Simulation summary

We ran GGA-PBEsol on In$_{4}$AsSb$_{3}$ in I$\bar{4}$2m and found that its heat of formation is -0.10 eV atom⁻¹.

When β-Fe2PO5 in I41/amd is calculated with WC (remark: not the ground state), the average DOS within approximately ±0.4 eV of the Fermi level is 0.471 states/eV per atom, the spin polarization P close to the Fermi level is -89.17 % and the highest spin moment of any atom is 3.676 Bohr magnetons. Measurements on Fe2PO5 (Pnma) find an ordered moment of 4.22 μB (for Fe, the larger of two iron sites, at 12.1 K).

When Mn2Pt3Ni3 in Cm is calculated with PET-OMat-S (machine-learned potential) (remark: not the ground state), the compression modulus is 163 GPa.

When HfNb4C5 in R-3m is calculated with GGA-PBEsol, the heat of formation is -0.73 eV atom⁻¹.

We ran rev-vdW-DF2 on Ti$_{3}$VTe$_{8}$ in R$\bar{3}$m and found that its net spin moment is 0.07 Bohr magnetons per atom.

We ran GGA-PBEsol on MnHgNa$_{2}$Cl$_{6}$ in R3 ((10$\bar{1}$0)-layered antiferromagnetic order) and found that its mean atomic volume is 23.5 Å³/atom.

We ran GGA-PBEsol on Pb$_{3}$CdSSe$_{3}$ in Amm2 (Amm2-type ordering) and found that its mean atomic volume is 26.4 Å³/atom.

When KNbO3 in Amm2 is calculated with vdW-DF2 (remark: doubtful), the harmonic average of the effective mass of holes over crystal directions is 1.721 m_e.

When SnBe$_{2}$GePAs$_{3}$ in P1 (lattice parameters set to Be$_{2}$SnPbPAs$_{3}$ values) is calculated with HSE, the mean distance to the closest neighbouring atom is 2.336 angstrom and the average of the 4 shortest interatomic distances from the Ge site is 2.475 angstrom.

When Ni$_{3}$Ir$_{3}$Hf$_{2}$ in Pmmm ((010) biaxial strain, ε = +1.5%) is calculated with r²SCAN, the average DOS within approximately ±0.2 eV of the Fermi level is 0.839 states/eV per atom, the strain energy per atom is 6.907 meV per atom and the mean biaxial stress (tension positive) is 5.123 GPa.

When YI3 in P63/m (on the lattice of NpI3) is calculated with HSE, the calculated min. direct gap is 3.090 eV.

We ran r²SCAN on Co$_{4}$IrTa in F$\bar{4}$3m (remark: doubtful) and found that its isotropic shear modulus μ (Hill approximation) is 93.14 GPa, its VRH-averaged elastic modulus E is 248.6 GPa, its single-crystal elastic constant C11 is 371.5 GPa, its single-crystal elastic constant C12 is 189.7 GPa, its single-crystal elastic constant C44 is 94.64 GPa and its orbital moment m$_{orb}$ of the most strongly magnetic element is 0.069 Bohr magnetons.